Computed values

When InCdYCl₆ (P3̄1c, No. 163) is calculated with r²SCAN+rVV10, the formation enthalpy is -1.9 eV atom⁻¹.
When ScLiCl₄ (P2/m, No. 10) is calculated with r²SCAN+rVV10, the formation enthalpy is -2.4 eV atom⁻¹.
We ran r2SCAN meta-GGA on CaRhAs2 (I4/mmm) and found that its formation enthalpy is -0.9 eV atom⁻¹.
When PtNiCoNb (Pmmm, No. 47) is calculated with r2SCAN meta-GGA, the formation enthalpy is -0.3 eV atom⁻¹.
We ran r²SCAN+rVV10 on SiSe₂ (P4̄m2, No. 115) and found that its formation enthalpy is -0.4 eV atom⁻¹. In the lab, SiSe2 (Ibam) shows a formation enthalpy of -180 kJ/mol, or -0.61 eV/atom (298 K, thermochemical tables).
When cubic antiperovskite Ca₃SiO is calculated with r2SCAN meta-GGA, the formation enthalpy is -1.6 eV atom⁻¹.
When AuSrSbTe₃ (P2₁/m, No. 11) is calculated with r²SCAN+rVV10, the formation enthalpy is -0.7 eV atom⁻¹.
When Re₂CrSe₄ (P1, No. 1) is calculated with r2SCAN meta-GGA, the formation enthalpy is -0.5 eV atom⁻¹.
When TaRbTeO₆ (Imma, No. 74) is calculated with r2SCAN meta-GGA, the formation enthalpy is -2.1 eV atom⁻¹.
When Ir₅Y₁₁O₂₈ (P1, No. 1) is calculated with r2SCAN meta-GGA, the formation enthalpy is -2.8 eV atom⁻¹.
We ran r²SCAN+rVV10 on SnBa₂P₂ (P2₁/c, No. 14) and found that its formation enthalpy is -1.0 eV atom⁻¹.
When Al₃IrSc₃Si₂ (P6̄2m, No. 189) is calculated with r2SCAN meta-GGA, the formation enthalpy is -0.9 eV atom⁻¹.
We ran r²SCAN+U on MnLi₄Si₂O₇ (Cc, No. 9) and found that its formation enthalpy is -2.7 eV atom⁻¹.
We ran r2SCAN meta-GGA on Ca3CuZn3 (C2/m) and found that its formation enthalpy is -0.2 eV atom⁻¹.
When Li2Pt3S4 (P21/c) is calculated with r2SCAN meta-GGA, the formation enthalpy is -0.8 eV atom⁻¹.
When AlAu₃Ti₂ (P2/m, No. 10) is calculated with r2SCAN meta-GGA, the formation enthalpy is -0.4 eV atom⁻¹.
We ran r2SCAN meta-GGA on K3Na2LiPoO6 (Cc) and found that its formation enthalpy is -1.5 eV atom⁻¹.
When NaLi2VSe4 (I-42m) is calculated with r²SCAN+rVV10, the formation enthalpy is -1.0 eV atom⁻¹.
When Sn₂In₂Mg₅ (C2/m, No. 12) is calculated with r2SCAN meta-GGA, the formation enthalpy is -0.1 eV atom⁻¹.
We ran r2SCAN meta-GGA on CmSiS₃ (P2₁/c, No. 14) and found that its formation enthalpy is -1.5 eV atom⁻¹.
When CdMn3I8 (R-3m) is calculated with r²SCAN+U+rVV10, the formation enthalpy is -0.8 eV atom⁻¹.
When RbK2LuV2O8 (P-3m1) is calculated with r2SCAN meta-GGA, the formation enthalpy is -2.8 eV atom⁻¹.
When RuMn₂As (F4̄3m, No. 216) is calculated with r2SCAN meta-GGA, the formation enthalpy is -0.1 eV atom⁻¹.
When Hf₂PbBa₃O₉ (P3̄m1, No. 164) is calculated with r2SCAN meta-GGA, the formation enthalpy is -3.1 eV atom⁻¹.